## C18H20N2O6S2 (C2)
r2SCAN+rVV10 results
mean Bader effective charge Q_B of C: 0.36 e
mean Bader effective charge Q_B of H: 0.17 e
mean Bader effective charge Q_B of O: -1.19 e
mean Bader effective charge Q_B of N: -1.27 e
mean Bader effective charge Q_B of S: -0.05 e

## RbAgYBr₆ (C2)
r2SCAN+rVV10 results
energy separation to the next valence band of the same spin: 0.23 eV

## ZrCo₃Al₂ (P4/mmm)
r²SCAN results
asymptotic Curie temperature: -29 K

## C4H14O6P2Sn (P21/c)
r2SCAN with spin–orbit coupling results
valence-band spin splitting: 0.00 meV
linear-in-k valence-band spin-splitting parameter: 0.00 eV Å
conduction band spin-splitting energy: 0.00 meV
conduction-band spin-splitting coefficient α: 0.00 eV Å

## Fe₂Rh₅Cu (I4/mmm)
r²SCAN results
electric field gradient (EFG) V_zz at iron nuclei: 2.79 ×10²¹ V/m²
asymmetry parameter of the electric field gradient at Fe: 0.00
electric field gradient (EFG) V_zz at copper nuclei: 0.11 ×10²¹ V/m²
asymmetry parameter of the electric field gradient at Cu: 0.00
unsigned quadrupole coupling constant (QCC) of Cu: 0.603 MHz
position of the highest-frequency peak in the copper NQR spectrum: 0.301 MHz

## Sr4PCl5 (Immm)
r2SCAN+rVV10 results
average Bader volume of Sr: 19.4 Å3
average Bader volume of P: 40.8 Å3
average Bader volume of Cl: 34.7 Å3

## Ti₂Ni₃Ir₃ (Pmmm)
r²SCAN results
ρλ product along the least favorable axis: 15.1 ×10⁻¹⁶ Ω m²
transport spin polarization: -2 %

## Tl₂MnGeBr₆ (R3̄)
r2SCAN+U+rVV10 results
ab-plane hole mass: 1.3 m_e
m*_h,∥c: 1.4 m_e

## Ce₃TiSb₅ (P6₃/mcm)
r2SCAN+rVV10 results
volume-normalised absorption cross-section of a small spherical particle in water over 400–700 nm: 14 μm²/μm³
volume-normalised absorption cross-section of a small spherical particle in water over 700–1350 nm: 4.7 μm²/μm³

## SrCu₂S₂ (I4/mmm)
r²SCAN results
m*_DOS (electrons): 0.55 m_e
CB effective density of states at 300 K: 1e+19 per cm³
energy offset of the second conduction band from the first: 0.23 eV
valence-band hole effective mass: 2.3 m_e
hole density-of-states effective mass: 5.6 m_e
VB effective density of states at 300 K: 3.3e+20 per cm³

## BeS (P42/mnm)
r2SCAN shifted to the HSE06 gap results
RI (long-wavelength limit): 2.18
ε_∞: 4.77
index of refraction at 589 nm: 2.24
double refraction at long wavelengths: 0.022
Δn(589 nm): 0.025
Abbe number: 32

## RbHfF₅ (Cmce)
r²SCAN results
electron band mass: 2.70 m_e

## Zr₄N₃ (I4/mmm)
r²SCAN results
real part of the dielectric function at 633 nm: -5.2
Im(ε) at 633 nm: 14

## Ta₂FeRuAs₂ (Pm)
r²SCAN results
r2SCAN-calculated gap in the absence of spin-orbit effects: 0.86 eV

## SrMoO₃(HAsO₄)·H₂O (C2/c)
r²SCAN results
m*_DOS (electrons): 1.7 m_e
CB effective density of states at 300 K: 5.4e+19 per cm³
energy offset of the second conduction band from the first: 0.12 eV
valence-band hole effective mass: 7.4 m_e
hole density-of-states effective mass: 12 m_e
VB effective density of states at 300 K: 1e+21 per cm³

## WPd₅Cu₄ (P4/mmm)
r²SCAN results
unscreened intraband plasma energy: 5.33 eV
smallest principal Drude plasma energy ħω_p: 4.29 eV
plasmonic FOM (−Re ε/Im ε) at 633 nm: 0.32
fraction of incident sunlight absorbed by an opaque specimen: 33 %
visible light transmission (VLT) through a 10 nm film: 22 %
hyperbolic bandwidth: 0.00 eV

## CsBaPuBr6 (P-31c)
r2SCAN+U results
band center ε_5f − E_VBM of occupied Pu states: -0.56 eV
n(Br 4p) per atom summed over filled states: 5.5
band center ε_4p − E_VBM of occupied Br states: -1.89 eV

## MgCoIn₂ (Cmcm)
r²SCAN results
ρλ product along the least favorable axis: 22.6 ×10⁻¹⁶ Ω m²
transport spin polarization: 73 %

## RbAc₂US₆ (R3)
r2SCAN+rVV10 shifted to the HSE06 gap results
RI (long-wavelength limit): 2.20
ε_∞: 4.83
index of refraction at 589 nm: 2.31
double refraction at long wavelengths: 0.020
Δn(589 nm): 0.019
energy at which direct absorption first reaches 1 per micrometre: 3.08 eV

## Cu₃Ge (tricopper germanide) (P6₃/mmc)
r²SCAN results
elastic modulus c11: 209 GPa
elastic modulus c12: 111 GPa
elastic modulus c13: 111 GPa
elastic modulus c33: 219 GPa
elastic modulus c44: 47.8 GPa

## CaNi₂Ga₂ (P4/nmm)
r²SCAN results
unscreened intraband plasma energy: 4.76 eV
smallest principal Drude plasma energy ħω_p: 3.74 eV
lowest plasmon frequency: 13.52 eV
plasmonic FOM (−Re ε/Im ε) at 633 nm: 0.70
fraction of incident sunlight absorbed by an opaque specimen: 31 %
visible light transmission (VLT) through a 10 nm film: 32 %

## MgTi2O4 (P1)
r2SCAN+U results
bulk/shear modulus ratio: 2.86
longitudinal sound velocity: 7.92 km s⁻¹
speed of sound (transverse waves): 3.87 km s⁻¹
v_m: 4.35 km s⁻¹
Debye temperature: 579 K
minimum lattice thermal conductivity: 1.7 W/mK

## TlSe-type In₀.₅Ga₀.₅Se
r2SCAN+rVV10 results
volume-normalised absorption cross-section of a small spherical particle in water over 400–700 nm: 6.3 μm²/μm³
volume-normalised absorption cross-section of a small spherical particle in water over 700–1350 nm: 0.33 μm²/μm³

## ScHf₂NiIr₂Al₃ (Amm2)
r²SCAN results
mean Bader effective charge Q_B of Sc: 1.59 e
mean Bader effective charge Q_B of Hf: 1.67 e
mean Bader effective charge Q_B of Ni: -3.04 e
mean Bader effective charge Q_B of Ir: -2.99 e
mean Bader effective charge Q_B of Al: 1.36 e

## Sr₂YTaO₆ (strontium yttrium tantalate) (C2/m)
r²SCAN results
modulus of elasticity in shear: 73.4 GPa
Young's modulus: 189 GPa
Poisson's coefficient ν: 0.29
density: 6.36 g/cm³
hydrostatic bulk modulus: 149 GPa
universal anisotropy: 0.30

## Ba₂Si₃ (Cmcm)
r²SCAN results
average Bader volume of Ba: 29.2 Å3
average Bader volume of Si: 26.4 Å3

## C₁₁H₁₅N₃O₃S (P1̄)
HSE06 results
theoretical band gap: 4.06 eV

## Sc₄GeS₂ (Cmcm)
r²SCAN results
elastic modulus c44: 42.3 GPa
elastic modulus c55: 54.5 GPa
elastic modulus c66: 80.6 GPa

## Zr4As3P (R-3m)
r²SCAN results
n(P 3p) per atom summed over filled states: 3.8
mean energy of the filled phosphorus 3p states measured from the Fermi level: -4.30 eV

## NaBiCd₂Cl₈ (P2/m)
HSE06 results
theoretical band gap: 4.00 eV

## Ba₃Zn₉In₂ (Immm)
r²SCAN results
volume-normalised absorption cross-section of a small spherical particle in water over 400–700 nm: 15 μm²/μm³
volume-normalised absorption cross-section of a small spherical particle in water over 700–1350 nm: 4.6 μm²/μm³

## C12H10O16Tb2 (P-1)
r2SCAN+rVV10 results
volume: 9.9 Å^3/atom
experimental value: volume = 10.27 Å³/atom (293 K, diffraction)